compound	space group	system	method	remark	result	lab value
trigonal La2Cs2TeSe3	#156	+2% equibiaxial strain in (11-20)	PBE0	-	theoretical energy gap 2.95 eV	-
tetragonal CdGdAsO	#129	-2.4% equibiaxial strain in (001)	r²SCANh	-	maximum spin magnetic moment on a single atom 6.782 μB	-
trigonal Pd2SnTe3Se3	#156	-	MACE-MPA-0 (machine-learned potential)	-	VRH shear modulus G 13.85 GPa; VRH-averaged elastic modulus E 36.06 GPa; elastic constant C11 81.25 GPa; elastic constant C12 34.39 GPa; elastic constant C13 19.81 GPa; elastic constant C33 23.92 GPa	-
C3H8ClNO4	P21/c	-	LDA	-	electron effective mass 1.38 m₀	-
orthorhombic Pd2FeSe2	#72	-1.6% [010] uniaxial strain	PBEsol	-	length of lattice vector a 5.894 Å; cell parameter along the b axis 10.27 Å; lattice constant c 5.027 Å; density ρ 9.318 g cm⁻³; average nearest-neighbour interatomic distance 2.363 Å; minimum first-shell coordination distance d_min of Fe 2.285 Å	Pd2FeSe2 (Ibam): a = 5.96, b = 10.576, c = 5.078 Å (single crystal, 295 K, single-crystal X-ray diffraction, on the paper's own axes)
tetragonal CoCeSi	#129	-	PBEsol	-	length of lattice vector a 3.951 Å; lattice constant c 6.685 Å; density ρ 7.229 g cm⁻³; average nearest-neighbour interatomic distance 2.519 Å	a = 4.036, c = 6.935 Å (PbFCl type, single crystal)
C6H6In2F2Se4	P-1	at 1 GPa	r²SCAN+D3(BJ)	doubtful	directional harmonic mean hole mass ⟨1/m_h*⟩⁻¹ 2.449 m₀	-
Ga2ScB3N6	P-62m	-	r²SCAN+D3(BJ)	doubtful	directional harmonic mean hole mass ⟨1/m_h*⟩⁻¹ 1.020 m₀	-
TaWIr6	P-6m2	+2% biaxial strain in the (0001) plane	SevenNet-0 (machine-learned potential)	-	cell volume per atom 15.3 Å^3/atom	-
Cr2B	I4/mcm	+2% biaxial strain in the (001) plane, other dimensions held	PBEsol	-	DOS near E_F (about ±0.2 eV) 0.938 states/eV per atom; elastic strain energy 16.24 meV atom⁻¹; average in-plane stress (tensile positive) 13.32 GPa	-
orthorhombic Pt2Co3Fe3	#25	-	r2SCAN	-	net magnetic moment μ 1.91 μ_B/atom	-
α-PbO2-type GeO2	Pbcn	-1% biaxial strain in the (010) plane	HSE06	-	theoretical energy gap 4.25 eV	unstrained GeO2 (amorphous): optical gap 5.63 eV
FeSnPb2O6	R-3	R-3 order with 0% unlike pairs	r²SCAN+rVV10	-	net magnetic moment μ 0.40 μ_B/atom	-
monoclinic CdAu2SiS2Se2	#5	-	PBEsol	-	polycrystalline transverse sound velocity 1.158 km/s; elastic-constant Debye temperature T_D 137.2 K	-
monoclinic Ge2SnTe4	#12	-	LDA	-	DOS near E_F (about ±0.2 eV) 0.374 states/eV per atom	-
triclinic C12H10I2CdN2O4	#2	-	r²SCAN+D3(BJ)	-	directional harmonic mean hole mass ⟨1/m_h*⟩⁻¹ 0.746 m₀	-